First-principles data

rock-salt ZrN (Fm-3m), +2.25% shear strain between [001] and [110] by HISS → calculated VBM–CBM gap 0.00 eV [expt.: unstrained ZrN (Fm-3m): band gap = 0 eV (a metal, no gap)]
Zr2Ni2Sn (Cmmm), +1.5% biaxial strain in the (010) plane, other dimensions held by hybrid DFT (HSE06) → calculated VBM–CBM gap 0.00 eV
TiIrRhIn (I-4m2), +0.5% biaxial strain in the (001) plane by DFT (r2SCAN) → calculated VBM–CBM gap 0.00 eV
GeIr (#198) by LDA+SOC → calculated VBM–CBM gap 0.00 eV [expt.: GeIr (B13, MnP type, Pnma): band gap = 0 eV (a metal, no gap)]
Br2Cl4HfK2 (#87) by DD-RSH-CAM → calculated VBM–CBM gap 6.88 eV
ZrSiO4 (I41/amd), +1.5% biaxial strain in the (110) plane by M11-L → calculated VBM–CBM gap 4.95 eV [expt.: unstrained ZrSiO4 (I41/amd): band gap = 7.1 eV (estimate from synchrotron-excited luminescence spectra)]
Mg2Zn2S3Se (P3m1) by DD-PBE0 → calculated VBM–CBM gap 3.36 eV
CdCl3 (#5) by DSH → calculated VBM–CBM gap 6.21 eV
C2TaTi3 (#6), in the HfTi3C2 lattice by HSEsol → calculated VBM–CBM gap 0.00 eV
chalcopyrite CuInTe2 by HISS → calculated VBM–CBM gap 1.31 eV [expt.: band gap = 0.95 eV]
Ta5NbC4 (P4/m), at 1.5 GPa by PBEsol+DMFT → calculated VBM–CBM gap 0.00 eV
Al3InP3Sb (#156) by DFT (LDA) → calculated VBM–CBM gap 0.37 eV
In2LuAlSe4S2 (P1) by DD-PBE0 → calculated VBM–CBM gap 1.56 eV
Be2C3 (#58), uniaxial [010] strain of +3.6%, laterally clamped by DFT (LDA) → calculated VBM–CBM gap 0.89 eV
NiSe (#131) by DFT (PBEsol) → calculated VBM–CBM gap 0.00 eV
NbNi2Si3 (Cm) by hybrid DFT (HSE06) → calculated VBM–CBM gap 0.00 eV
cubic F6MnZr (#225), (001) biaxial strain, ε = -1% by PBE0 → calculated VBM–CBM gap 6.32 eV
W2TiMoSe8 (Pmm2), +2.25% shear strain between [010] and [100] by HSEsol+SOC → calculated VBM–CBM gap 0.00 eV
Ru2Y3Zn (#123) by DFT (r2SCAN) → calculated VBM–CBM gap 0.00 eV
CaMg2Sb2 (#164) by WC → calculated VBM–CBM gap 0.80 eV
Hf2SnZn2 (#65) by DFT (r2SCAN) → calculated VBM–CBM gap 0.00 eV
B2 IrAl (Pm-3m), +2.25% biaxial strain in the (110) plane, other dimensions held by DFT (PBEsol) → calculated VBM–CBM gap 0.00 eV
CdMgS2 (R3m) by SCAN+rVV10 → calculated VBM–CBM gap 2.19 eV
CaCl3Rb (#221) by hybrid DFT (HSE06) → calculated VBM–CBM gap 6.28 eV
NOP (#9), (001) biaxial strain, ε = -1.5% by vdW-DF3-opt1 → calculated VBM–CBM gap 5.15 eV
Cd2Sb4SiSn (#82) by DFT (PBEsol) → calculated VBM–CBM gap 0.00 eV
InPS3Se (P1), +1.5% uniaxial strain along [001] by revTPSS → calculated VBM–CBM gap 2.32 eV
Pb4SSeTe2 (#160) by r2SCAN+rVV10+SOC (remark: doubtful: the gap is so narrow that the bands may be crossed or inverted) → calculated VBM–CBM gap 0.05 eV
Ag2BeSiTe4 (#121) by hybrid DFT (HSE06) → calculated VBM–CBM gap 0.88 eV
C2CsS6Sc (#148), in the CsAlC2S6 lattice by TASK → calculated VBM–CBM gap 1.57 eV
C3HfTi2 (#156) by hybrid DFT (HSE06) → calculated VBM–CBM gap 1.03 eV
AsCl6Cs2Na (#225) by hybrid DFT (HSE06) → calculated VBM–CBM gap 3.94 eV